Computed values

r²SCAN run on MgCuAs (space group F-43m) finished: volume per atom = 17 Å³ per atom; vs experimental value: MgCuAs (P4/nmm): volume = 16.31 Å³/atom (diffraction)
r²SCAN run on Mg2NiBeSi2 (space group Pmn21) finished: volume per atom = 14 Å³ per atom
r²SCAN+rVV10 run on CsCeTe4 (space group P4/nbm) finished: volume per atom = 39 Å³ per atom
HSE06+D3 run on Ba2ScO3I (space group P4/nmm) finished: volume per atom = 20 Å³ per atom
r²SCAN run on SrHf2Pd2 (space group I4/mmm) finished: volume per atom = 22 Å³ per atom
r²SCAN run on K2SnO3 (space group Pnma) finished: volume per atom = 17 Å³ per atom; vs experimental value: volume = 17.66 Å³/atom (diffraction)
r²SCAN+rVV10 run on K4Ru4Zn2As5 (space group I4/mmm) finished: volume per atom = 21 Å³ per atom
r²SCAN run on trirutile Li2TiF6 finished: volume per atom = 11 Å³ per atom; vs experimental value: volume = 10.64 Å³/atom (diffraction)